cubic Gd3SSc (#221) / MACE-MPA-0 (machine-learned potential) / compression modulus: 44 GPa
Pr2Zn2Al4SiGe (Amm2) / HSE06 / magnetic moment per atom: 0.4 μ_B/atom
MgAl2Se4 (Cccm) / TASK (remark: doubtful) / reciprocal of the direction-averaged inverse hole effective mass: 0.579 m_0
Mg2GeO4 (Fd-3m), +1% biaxial strain in the (001) plane / PET-OMat-S (machine-learned potential) / volume per atom: 11 Å³ per atom; vs measured: unstrained Mg2GeO4 (Fd-3m): volume = 10.01 Å³/atom (diffraction)
ZnTeO4 (P2/c), +3.6% biaxial strain in the (010) plane, other dimensions held / HSE06 / computed lowest direct bandgap: 2.611 eV / E(ε) − E(0): 30.18 meV per atom / direction-averaged in-plane stress σ_ip (positive for tension): 10.91 GPa
SiGe4C (P3m1) / LDA+SOC / N(E) within ~0.2 eV of E_F: 0.088 states/eV per atom
InGa3Sb4 (Amm2) / HSE06 / computed band gap: 0.4 eV; vs measured: Ga0.75In0.25Sb (alloy, F-43m): band gap = 0.5 eV (polycrystal, 300 K, electrical and optical)
rhombohedral BaRu2Sn (#166) / WC / N(E) within ~0.2 eV of E_F: 0.982 states/eV per atom / Fermi velocity averaged over the Fermi surface: 2.493 10⁵ m/s / degree of spin polarisation around E_F: -9.30 % / largest on-site spin moment: 0.431 μ_B
rhombohedral Ir3RhSr2 (#166) / PBEsol / C33: 232.3 GPa / C44: 61.15 GPa / Drude ħω_p (rms average over x, y and z): 3.587 eV / Drude ħω_p (ab-plane component): 3.777 eV / c-axis unscreened plasma energy: 3.175 eV / ⟨ρλ⟩ (orientational average): 13.40 10⁻¹⁶ Ω m²
γ-tellurium(IV) oxide, -1.2% uniaxial strain along [100] / r²SCAN / unit-cell parameter a: 4.380 angstrom / lattice constant b: 4.885 angstrom / unit cell dimension c: 8.806 angstrom / density: 5.626 g/cm^3 / nearest-neighbor distance averaged over all atoms: 1.875 angstrom / shortest Te–X distance (X in the first shell): 1.859 angstrom; vs measured: TeO2 (P212121): a = 4.343 Å (single crystal, 296 K, single-crystal X-ray diffraction, on the paper's own axes); unstrained TeO2 (paratellurite, P41212): density = 5.99 g/cm³ (298 K)
tetragonal BiCaHMg (#129) / SevenNet-l3i5 (machine-learned potential) / lowest optical phonon frequency at Γ (imaginary shown as negative): 35.74 cm^-1
orthorhombic HfN2Zr (#51) / HSE06 / computed band gap: 0.0 eV